DFT results

## GeTiCSn in Pmm2
DFT (PBE) results
lowest optical phonon frequency at Γ (imaginary shown as negative): -27.01 cm-1

## AlNi₂Ag in P3m1, trigonal, -3.6% biaxial strain in the (10-10) plane
DFT (r2SCAN) results
near-Fermi-level density of states (DOS, window half-width ≈ 0.2 eV): 0.644 states/eV per atom
⟨v_F⟩: 3.218 10⁵ m/s
spin polarization ratio near the Fermi energy: -44.15 %
maximum site-projected spin moment: 0.810 μ_B

## Mg₄GeSiO₈ in C2/m, monoclinic
DFT (PBE) results
ε(0): 10.7

## 2H-SnS2 in P-3m1
LDA (VWN)+SOC results
calculated minimum direct energy gap: 1.456 eV
experimental value: smallest direct gap 2.88 eV (CdI2 type, single crystal, forbidden direct transitions, optical absorption)

## SnTi₂BaO₆ in Fm3̄m, cubic
WC results
calculated minimum direct energy gap: 1.571 eV

## Cd₂SSe in P3m1, trigonal, -4.5% biaxial strain in the (0001) plane
DFT (PBEsol) results
lowest optical phonon frequency at Γ (imaginary shown as negative): 31.74 cm-1

## PtO2, sheet
DFT (LDA) results
electron band mass: 1.36 m_e

## SnSi₆Ge₇ in C2, monoclinic, +0.5% biaxial strain in the (100) plane
HSE06@PBE results
calculated minimum direct energy gap: 1.348 eV

## PtHfS₄ in P2/m, monoclinic, +0.8% biaxial strain in the (001) plane
optB88-vdW results
remark: doubtful: the k-points may have missed a band edge, or a crossing of bands
electron band mass: 0.45 m_e

## LuRuB in P-62m, +2% biaxial strain in the (0001) plane, other dimensions held
PET-OMAD-S (machine-learned potential) results
strain-induced change in total energy: 12.94 meV atom⁻¹
average in-plane normal stress (+ tensile, − compressive): 7.355 GPa

## Ru₂NbTa in P4/mmm, tetragonal, +1.6% biaxial strain in the (001) plane, other dimensions held
DFT (PBEsol) results
remark: doubtful
strain-induced change in total energy: 12.66 meV atom⁻¹

## scandium aluminate perovskite, +1.2% biaxial strain in the (001) plane
rigid-ion Morse (force field) results
average volume per atom: 9.6 Å³ per atom
experimental value: unstrained ScAlO3 (Pnma): volume 9.30 Å³/atom (293 K, diffraction)

## Hg₄SeTe₃ in R3m, rhombohedral
Stillinger-Weber (force field) results
lowest optical phonon frequency at Γ (imaginary shown as negative): 26.52 cm-1

## W₂ZnCdO₈ in P2, monoclinic, +3% shear strain between [001] and [010]
MACE-MPA-0 (machine-learned potential) results
strain-induced change in total energy: 1.996 meV atom⁻¹
σ_shear: 1.708 GPa

## CsKCrF6 in F-43m
DFT (LDA) results
ΔH_f: -2.91 eV per atom

## TiSiC₂ in P3m1, trigonal
DFT (LDA) results
orientationally averaged effective hole mass (harmonic average): 0.710 m_e

## cesium sulfide in P4₂/mnm, tetragonal
LDA+SOC results
calculated minimum direct energy gap: 0.936 eV

## SnGeN₂ in I4̄2d, tetragonal
DFT (PBE) results
average volume per atom: 14.8 Å³ per atom

## NiIr₃Si₄ in R3, rhombohedral, on the lattice of Co3NiSi4
DFT (LDA) results
near-Fermi-level density of states (DOS, window half-width ≈ 0.2 eV): 0.241 states/eV per atom

## MgCd3Sn4O8 in P3m1
DFT (PBE) results
calculated minimum direct energy gap: 0.973 eV

## GaInY₂O₆ in R3, rhombohedral, at 4 GPa
LAK results
electron band mass: 0.37 m_e

## platinum diselenide, freestanding sheet, -1.2% uniaxial strain in its plane, at right angles to a shortest lattice vector
DFT (PBEsol) results
orientationally averaged effective hole mass (harmonic average): 2.212 m_e
strain-induced change in total energy: 1.240 meV atom⁻¹
σ_2D (uniaxial, tensile positive): -0.818 N/m

## VHfS₄ in Pc, monoclinic
TPSS results
maximum site-projected spin moment: 1.161 μ_B

## α-gallium nitride, +3% biaxial strain in the (11-20) plane
GFN1-xTB (tight binding) results
lowest optical phonon frequency at Γ (imaginary shown as negative): 98.52 cm-1